Computed values

Compound, Space group, System, Method, Remark, Calculated VBM–CBM gap [eV], lab value
RbSbTe2, #166, -, DD-r2SCANH with spin-orbit coupling, -, 1.07, -
YbOs2, P63/mmc, no spin, r2SCAN, -, 0.00, -
CaMgBeN2, #129, -, DD-RSH-CAM, -, 2.79, -
Li2TeF6, #157, -, HSE06, -, 5.93, -
BaAu2O4, #88, -, HSE06, -, 3.12, -
RbB5C, #139, -, r2SCAN, -, 1.02, -
MgSn2F6, P21/c, -, HSE06, -, 4.80, -
CeCoZn, #62, -, r2SCAN, -, 0.00, -
RbRuCl6, #15, -, r2SCAN+rVV10, -, 0.92, -
alpha-BiI, C2/m, -, HSE06, -, 1.22, "band gap 0.17 eV (roughly, a direct gap, at 80 K, by angle-resolved photoemission, on a single crystal)"
Na4Ag3Cl7, #139, -, HSE06, -, 3.07, -
lutetium scandate, #161, -, HSE06, -, 6.31, -
BaSrZr2O6, Pmc21, -, HSE06, -, 5.01, -
BC8N, #160, -, r2SCANh, -, 4.66, -
AcAuNb2O7, #123, -, HSE06, -, 1.56, -
thulium oxyselenide, #194, -, HSE06, 4f levels left out, 3.00, -